DFT results

When FrCsPb2F6 [Fm-3m] (-0.8% (111) biaxial strain) is calculated with PET-MAD-S 1.6 (machine-learned potential), the mean atomic volume is 22.5 Å³ per atom. When InAl3S4 [P63mc] is calculated with DFT-LDA, the mean atomic volume is 21.7 Å³ per atom. When Hf2N2Se [P-3m1] is calculated with GGA-PBEsol, the mean atomic volume is 14.7 Å³ per atom. We ran GGA-PBEsol on 2H-AgAlO2 and found that its mean atomic volume is 11.0 Å³ per atom. In experiments on it, the volume is 11.09 Å³/atom (diffraction).